Calculated properties

Within DFT-LDA, CoNiCu2 (space group Cm) is found to have a DOS within ~0.4 eV of E_F of 1.049 states/eV per atom, a spin polarization P close to the Fermi level of -60.35 % and a largest atomic spin magnetic moment of 1.625 μB. Within DFT (PBEsol), a F_O center (next to 2 Ru) in tetragonal Ba2HfRuO6 (space group P4/mmm) (dopant: F, 16.7%) (remark: not the ground state; doubtful) is found to have a spin polarization P close to the Fermi level of -2.17 %, a total spin moment m_s of the cell of 0.324 μB and a largest atomic spin magnetic moment of 0.245 μB. Within MACE-MPA-0 (machine-learned potential), orthorhombic ordered Sc0.75Al0.25N (space group Pmmm) is found to have a cell volume per atom of 11 Å³ per atom. The (100) face of tetragonal LaAgAl3 (space group I4mm) (t_film = 10.9 Å) was studied in r²SCAN+SOC, where its work function Φ equals 4.0 eV. AlB2-type manganese diboride was studied in revTPSS, where its DOS within ~0.4 eV of E_F equals 0.223 states/eV per atom and its largest atomic spin magnetic moment equals 2.413 μB. In experiments on it, the ordered moment is 2.6 μB (for Mn, 77 K). A Sn_Sb center in rhombohedral GeSb2Te4 (GST-124) (space group R-3m) (1 out of 8) was studied in DFT (PBE), where its DOS within ~0.4 eV of E_F equals 0.415 states/eV per atom. A two-dimensional crystal of rhombohedral WSSe (space group R3m) (1-layer-thick film) was studied in HSE06@PBE, where its calculated bandgap equals 2.4 eV. Measurements on WSSe (R3m) find an optical gap of 1.77 eV (film, 1 layer, 295 K, micro-photoluminescence peak). Within PBE+SOC, the (001) face of Pd (palladium) (t_film = 17.4 Å) is found to have a DOS within ~0.2 eV of E_F of 2.070 states/eV per atom. Within DFT (PBE), the (11-20) face of rhombohedral Sc2CSe (space group R-3m) (t_film = 7.0 Å) is found to have a calculated bandgap of 0.7 eV. Within MACE-MPA-0 (machine-learned potential), monoclinic Au5CuSn6 (space group C2/m) is found to have a formation energy of -0.2 eV atom⁻¹. A v_C⁰ center in monoclinic Si2CO6 (space group C2) (36-site supercell, all Δμ = 0 relative to the elemental phases) was studied in DFT (PBEsol), where its defect formation energy equals 10.0 eV. Within SevenNet-l3i5 (machine-learned potential), a F_i⁰ center in trigonal ordered ZnS0.5Se0.5 (space group P3m1) (in-plane strain: +3% biaxial, plane: (0001), cell size: 36 atoms, μ_i = μ_i(pure element)) is found to have a defect formation energy of -1.7 eV. The (11-20) face of trigonal ordered In0.5Al0.5P0.5As0.5 (space group P3m1) (t_film = 8.1 Å) was studied in HSE06@PBE, where its calculated minimum direct band gap equals 2.310 eV. Within DFT (PBEsol), In substituting for Al (next to 8 Al, 2 Nb and 2 Ta) in TaNbAl6 (space group C2/m) (1 in 36) is found to have a ΔE_sub of 1.1 eV. Within r2SCAN meta-GGA, Sc2In2AlN5 (space group C2/m) is found to have an electron band mass of 0.55 m0. The (010) surface of SnSiO4 (space group Cmmm) (6.4 Å film) was studied in PW91, where its EA equals 5.8 eV.